First-principles data

Zr3Ir2RhAl3 (space group P-62m, hexagonal) | GGA-PBEsol | bulk modulus K 172 GPa
SiAsS (space group P-1), sheet, 4 layers | r²SCAN+D3(BJ) | electron affinity χ 3.84 eV
Ba2Ag2HfS5 (space group P-1, triclinic) | r²SCAN | calculated E_gap 0.55 eV
InGa2Sn (space group P4/nmm), (101) surface, 12.3 Å film | r²SCAN (remark: doubtful) | electronic DOS in a window of about ±0.2 eV centered on the Fermi energy 0.428 states/eV per atom
Sc2SiS(11-20) (space group R-3m, rhombohedral), 7.4 Å slab | GGA-PBEsol | surface energy γ 1.47 J m⁻²
RuSb (space group Pnma, orthorhombic) | GGA-PBEsol | electronic DOS in a window of about ±0.4 eV centered on the Fermi energy 0.871 states/eV per atom
Cu3AsS4 (space group Pmn21, orthorhombic), Pd replacing As, substitution level 1/4 | GGA-PBEsol | substitutional energy 0.37 eV
ZrSe3 (zirconium triselenide) (space group P21/m, monoclinic), Zn replacing Se (site 2 of 3), substitution level 1/24 | r²SCAN+rVV10 | calculated energy gap between occupied and unoccupied states 0.000 eV
NpAsS (space group P4/nmm), neutral S-on-As antisite, 24-atom cell | LDA | electronic DOS in a window of about ±0.4 eV centered on the Fermi energy 1.804 states/eV per atom | spin polarization around the Fermi energy 86.14 % | maximum atom-resolved spin moment 3.219 μB
Cd2Zn3S3Se2 (space group Cm, monoclinic), neutral Cd vacancy (next to 1 S and 3 Se), 30-atom supercell | r²SCAN | average outward displacement of the defect's nearest neighbors -0.276 Å | maximum host-atom displacement 0.320 Å
8H-zinc(II) sulfide, C replacing Zn (site 2 of 4), substitution level 1/24 | r²SCAN (remark: doubtful: a label or description may not fit the structure that was computed) | mean dopant-site bond length (CN = 4) 2.043 Å
Ni2Sn3(0001) (space group P63/mmc, hexagonal), 18.5 Å slab | TASK | workfunction 3.80 eV
RbSc5Te2Se6 (space group Cm) | LDA (remark: doubtful: it includes the strain energy of another functional's geometry) | ΔH_mix relative to RbSc5Te8 (C2/m) and RbSc5Se8 (C2/m) 15.84 meV per atom
V4CP2N (space group P-3m1, trigonal), neutral N on the P site, 32-atom supercell, referenced to the pure elements | HSE (remark: doubtful: it includes the strain energy of another functional's geometry) | energy of formation 1.46 eV
Au5Zn4Ge (space group P4/mmm), (101) surface, 6.3 Å film | HSE | electronic DOS in a window of about ±0.2 eV centered on the Fermi energy 0.318 states/eV per atom
Cu2NbVO6 (space group R3, rhombohedral) | HSE | ΔEf -1.89 eV per atom
TiWPt2Al4 (space group Pmm2, orthorhombic), Pb replacing Al (site 2 of 4), substitution level 1/16 | r²SCAN+SOC | electronic DOS in a window of about ±0.4 eV centered on the Fermi energy 0.509 states/eV per atom
Ti2TaNbCo12 (space group P4/mmm, tetragonal), neutral Nb on the Ti site, 32-atom supercell, referenced to the pure elements | GGA-PBEsol (remark: doubtful: the cells may be in different spin or electronic states, so their differences needn't come from the stated change) | energy of formation 0.35 eV
Ta4C2N(11-20) (space group R-3m, rhombohedral), 7.8 Å slab | LDA | workfunction 3.69 eV
La3Ni2IrZn3 (space group P-6, hexagonal) | r²SCAN | ΔEf -0.48 eV per atom
chalcopyrite copper aluminium disulphide, Mo replacing Al, substitution level 1/8 | r²SCAN | cell length a 5.293 Å | lattice parameter c 10.55 Å | mean dopant-site bond length (CN = 4) 2.334 Å | ΔV_atom/V_atom 0.589 %
PdSi (space group P4/nmm) | TM | cell volume per atom 13.9 Å³ per atom [lab value: PdSi (Pnma): volume = 14.65 Å³/atom (diffraction)]
Pd4GeSi3 (space group Pm) | TM | electronic DOS in a window of about ±0.4 eV centered on the Fermi energy 0.286 states/eV per atom
Ru3CoAl4 (space group P4/mmm, tetragonal), neutral Ru vacancy (8-fold site), 32-atom supercell, referenced to the pure elements | GGA-PBEsol | energy of formation 1.36 eV
Hf3Ta3NbC7 (space group P1), Cl substituting for C (site 4 of 7), 1 in 14 | r²SCAN | cell length a 3.246 Å | cell length b 5.626 Å | lattice parameter c 9.703 Å | mean dopant-site bond length (CN = 6) 2.536 Å | ΔV_atom/V_atom 3.610 %
KFeAgF6 (space group C2, monoclinic) | HSE | maximum atom-resolved spin moment 4.204 μB
Sc6Zr2Ag, film with its surfaces parallel to the (10-10) planes, ≈15-Å-thick layer with the outermost Sc substituted by Lu, indices in the ordered crystal's lattice basis | HSE | calculated E_gap 0.00 eV
Ti5Ni4P4 (space group P-1, triclinic), neutral Ti vacancy (11-fold site), 26-atom supercell | r²SCAN | average outward displacement of the defect's nearest neighbors -0.011 Å | maximum host-atom displacement 0.054 Å
TiRu5Si4(101) (space group P4/mmm, tetragonal), 11.5 Å slab | GAM | electronic DOS in a window of about ±0.2 eV centered on the Fermi energy 0.404 states/eV per atom
KYbS2, film with its surfaces parallel to the (11-20) planes, ~8 Å thick, outermost K replaced by Cs | GGA-PBEsol | mean NN distance 2.744 Å | geometric thickness (center to center of the outermost atoms) 7.197 Å | first-neighbor distance from a substitutional site to the film's host atoms 3.388 Å
Fe2AlB2 (space group P4/mbm, tetragonal), Pb replacing Al, substitution level 1/6 | MACE-MPA-0 (machine-learned potential) | substitutional energy 5.51 eV
α-Zr2N2S(11-20), 7.2 Å slab | WC | electron affinity χ 3.29 eV